DFT results

HSE06@PBE predicts that cubic KO$_3$Ta (Pm-3m) (biaxially strained by -1% in the (001) plane) has a calculated energy band gap of 3.96 eV. Experiment gives unstrained KO3Ta (Pm-3m) a band gap of 3.55 eV (295 K, spectroscopic ellipsometry).